Calculated properties

Compound & Symmetry & System & Method & Calculated direct band gap [eV] & experimental value \\
\hline
CsRbGeBr$_{4}$ & I4mm, #107 & - & HSEsol & 1.679 & - \\
Ba$_{2}$CdF$_{6}$ & P-3m1, #164 & at the lattice parameters of Ba$_{2}$MgF$_{6}$ & DD-RSH-CAM & 11.04 & - \\
AlAsO4 & I41/amd & - & vdW-DF-cx & 2.161 & - \\
MgGa$_{2}$Se$_{4}$ & R-3m, #166 & - & HSE06+D3 & 1.317 & band gap 2.2 eV (290 K, optical absorption) \\